## AlB2-type hafnium diboride (P6/mmm)
LAK results
bulk modulus K: 261 GPa
experiment: bulk modulus 282 GPa (powder, radial X-ray diffraction under pressure)

## strontium dinitrate (Pa-3)
PBE results
bulk modulus K: 29 GPa
experiment: bulk modulus 33.7 GPa (at 293 K)

## calcium difluoride (Fm-3m)
B3LYP results
maximum phonon frequency at Γ with the non-analytical term correction: 463 cm^-1
ω_LO(q → 0): 463 cm^-1
experiment: zone-centre LO phonon 474 cm⁻¹ (fluorite, 100 K)

## W5B21 (tungsten boride) (P63/m)
r²SCAN+D4 results
bulk modulus K: 298 GPa

## YB6 (Pm-3m)
revPBE+D3 results
bulk modulus K: 179 GPa
experiment: bulk modulus 165.9 GPa (cubic CaB6-type, 300 K, synchrotron X-ray diffraction in diamond anvil cell)

## BST 50/50 (Fm-3m)
HSE06 results
computed band gap: 3.30 eV
experiment: Ba0.5Sr0.5TiO3 (alloy, Pm-3m): optical gap 3.05 eV (film, spin-coated at 5500 rpm on Si(100), annealed 850 C, reflectance Tauc plot)

## delta′-LiAl3 (Pm-3m)
B3LYP results
volume: 16.6 Å³/atom

## LiAlPO5H (P-1)
r²SCANh results
static dielectric constant ε_0: 6.8

## A-lanthanum(III) oxide
SCAN results
lattice constant a: 3.921 Å
c: 6.118 Å
experiment: a = 3.937, c = 6.13 Å (hexagonal)

## Eu3In2P4 (Pnnm)
LDA results
volume: 22.9 Å³/atom
experiment: volume 25.59 Å³/atom (90 K, diffraction)

## Ca2ZnSi2O7 (P-421m)
B3LYP results
static dielectric constant ε_0: 12.2
experiment: static permittivity 11 (polycrystal, microwave measurement)

## Mn2SiO4 (Pnma)
PBE0 results
C33: 253 GPa
C44: 51.4 GPa
C66: 40.0 GPa

## O3-VLiO2
HSE06 results
Debye temperature θ_D: 698 K

## 2H-molybdenum(IV) selenide
vdW-DF2 results
bulk modulus K: 38 GPa
experiment: bulk modulus 45.7 GPa (2H, high-pressure X-ray diffraction)

## BaMn2P2 (barium manganese phosphide) (I4/mmm)
r²SCAN+rVV10 results
lattice constant a: 4.015 Å
c: 12.978 Å
experiment: a = 4.037, c = 13.061 Å

## LiCrGe2O6 (P21/c)
HSE06 results
bulk modulus K: 106 GPa

## antifluorite dipotassium sulfide
PBE+D3 results
volume: 32.9 Å³/atom
experiment: volume 33.65 Å³/atom (diffraction)

## Heusler Ru2HfSn (Fm-3m)
SCAN results
computed band gap: 0.00 eV

## A15 trichromium silicide
vdW-DF2 results
bulk modulus K: 219 GPa

## orthorhombic silicon monophosphide (Cmc21)
BEEF-vdW, with its ensemble's spread results
formation enthalpy: -0.17 eV/atom
experiment: formation enthalpy -62 kJ/mol (298 K, relative to white phosphorus)

## orthorhombic perovskite OsNaO3
vdW-DF3-opt2 results
m_spin(Os): 0.68 μB
experiment: ordered moment 1 μB (perovskite, for Os)

## tongbaite (trichromium dicarbide)
AM05 results
m_spin(Cr): 0.00 μB
m_spin(C): 0.00 μB

## 2H-stannic sulfide (P-3m1)
r²SCAN+D3 results
static dielectric constant ε_0: 13.1
experiment: static permittivity 6.2 (along c)

## In2BP3O12 (P63/m), structure from r2SCAN relaxation
DD-RSH-CAM with spin-orbit coupling results
computed direct band gap: 8.67 eV